Calculated properties

trigonal Cu2GeS3 (P31m, No. 157) by PET-MAD-S 1.6 (machine-learned potential) (remark: without LO-TO splitting) -> highest zone-center phonon 373 cm-1
YAlF6 (Fm-3m), +3% biaxial strain in the (001) plane, other dimensions held by BLYP (remark: without LO-TO splitting) -> highest zone-center phonon 576 cm-1
trigonal CaInVF6 (P312, No. 149), ε = -2.25% along [0001], all other strain components zero by HSEsol (remark: without LO-TO splitting) -> highest zone-center phonon 520 cm-1
monoclinic Nb10SnPb (C2/m, No. 12), -2.25% strain applied along the [100] axis by PET-OMAD-S (machine-learned potential) (remark: without LO-TO splitting) -> highest zone-center phonon 243 cm-1
MoNi2 (P6/mmm) by DFT-LDA (remark: without LO-TO splitting) -> highest zone-center phonon 328 cm-1
tetragonal BeO (I4/m, No. 87), biaxially strained by +3% in the (001) plane by GGA-PBEsol (remark: without LO-TO splitting) -> highest zone-center phonon 978 cm-1 [experiment: unstrained BeO (bromellite, P63mc): highest zone-centre phonon = 1097 cm⁻¹ (Raman)]
tetragonal Fr2RhF5 (P4/mmm, No. 123), biaxially strained by -3% in the (001) plane by r²SCAN (remark: without LO-TO splitting) -> highest zone-center phonon 516 cm-1
monoclinic GaAlN2 (Cm, No. 8), ε = +2.25% along [100], all other strain components zero by r²SCAN (remark: without LO-TO splitting) -> highest zone-center phonon 703 cm-1
rhombohedral GeSb2Te4 (R3m, No. 160), biaxially strained by +2% in the (0001) plane by vdW-DF3-opt2 (remark: without LO-TO splitting) -> highest zone-center phonon 171 cm-1 [experiment: GeSb2Te4 (alloy, R-3m): highest zone-centre phonon = 172.5 cm⁻¹ (film, Raman scattering at 633 nm)]
D019 WCo3, -1% strain applied along the [0001] axis by r²SCAN (remark: without LO-TO splitting) -> highest zone-center phonon 293 cm-1
rhombohedral InYTe2 (R3m, No. 160) by vdW-DF2 (remark: without LO-TO splitting) -> highest zone-center phonon 157 cm-1
tetragonal Mo3NbN4 (I4/mmm, No. 139) by GGA-PBEsol (remark: without LO-TO splitting) -> highest zone-center phonon 582 cm-1